* Hg2SSe [P-4m2], +0.5% biaxial strain in the (001) plane: GGA-PBE cell volume per atom 29.0 Å3/atom
* silicon carbide [P6₃/mmc]: LDA calculated bandgap energy 0.69 eV; vs lab value: SiC (6H, P63mc): band gap 3.03 eV (300 K)
* GeSiO₃ [Amm2]: r²SCAN calculated minimum direct band gap 3.308 eV
* ZnFeSe₂ [P4̄m2], +2% uniaxial strain along [001], other dimensions held: rev-vdW-DF2 (remark: doubtful) DOS near E_F (about ±0.4 eV) 0.749 states/eV per atom
* CdSnS3 [R32]: SevenNet-0 (machine-learned potential) (remark: without LO-TO splitting) top zone-centre optical mode 316 cm-1
* Ga₂PAs [F4̄3m]: HSE06 calculated bandgap energy 1.90 eV; vs lab value: GaP0.5As0.5 (alloy, F-43m): band gap 2.05 eV
* LaYPt₄Pb₄ [P4mm]: GGA-PBEsol (remark: doubtful) Fermi-level density of states 0.558 states/eV per atom
* LiBiSn₂O₆ [R3], at 6 GPa: GGA-PBEsol electron effective mass m* 0.88 mₑ
* WMoN₂ [Pmc2₁], -3% biaxial strain in the (100) plane: r²SCAN d_max from Mo to its first coordination shell 2.179 Å, strain along the (100) plane normal 2.233 %
* La₂AlAs₃ [P6̄m2]: GGA-PBEsol ρ 5.770 g/cc, mean nearest-neighbour (NN) spacing 2.903 Å, cell parameter a 4.080 Å, unit cell dimension c 10.57 Å, average distance from the La site to its 6 nearest neighbors 3.025 Å
* manganese telluride [Cmcm], +4.5% biaxial strain in the (001) plane: GGA-PBEsol cell volume per atom 22.2 Å3/atom; vs lab value: unstrained MnTe (P63/mmc): volume 24.89 Å³/atom (diffraction)
* rhombohedral bismuth selenide: GFN1-xTB (tight binding) cell volume per atom 25.7 Å3/atom; vs lab value: volume 28.38 Å³/atom (diffraction)
* Zr5Sn3Se [P63/mcm], +1.6% biaxial strain in the (0001) plane: GGA-PBEsol DOS near E_F (about ±0.4 eV) 0.481 states/eV per atom, E_strain 9.016 meV atom⁻¹, mean in-plane normal stress in the tension-positive convention 4.213 GPa
* LaCr2BO6 [R32]: HSE06 calculated minimum direct band gap 3.987 eV, maximum site-projected spin moment 2.805 Bohr magnetons
* Ca3Hg2 [P4/mbm]: GGA-PBE DOS near E_F (about ±0.2 eV) 0.814 states/eV per atom
* TaNiSi [F4̄3m]: GGA-PBE cell volume per atom 15.2 Å3/atom
* Co3NiSi8 [Cmmm], +2% uniaxial strain along [010], other dimensions held: GGA-PBEsol calculated bandgap energy 0.00 eV
* GaN [P63/mmc]: WC cell volume per atom 9.9 Å3/atom; vs lab value: GaN (P63mc): volume 11.52 Å³/atom (diffraction)
* La₂BiAlO₆ [P4/mmm]: SevenNet-0 (machine-learned potential) lowest optical-branch frequency at the BZ center (negative for an imaginary mode) -276.4 cm-1
* TiV2NbO8 [C2/m]: GGA-PBE formation energy per atom -2.57 eV atom⁻¹
* Hf₃ZrS₅Se₃ [Pm], +3% uniaxial strain along [100]: HSE06 calculated minimum direct band gap 1.216 eV
* stishovite (SiO2) [P42/mnm]: PBE+D3 formation energy per atom -2.69 eV atom⁻¹; vs lab value: formation enthalpy -874.4 kJ/mol (stishovite, 298 K)
* Ge₃SiO₈ [R3̄]: GGA-PBEsol cell volume per atom 8.4 Å3/atom
* KBiHf2O6 [I-42m]: GGA-PBEsol electron effective mass m* 0.45 mₑ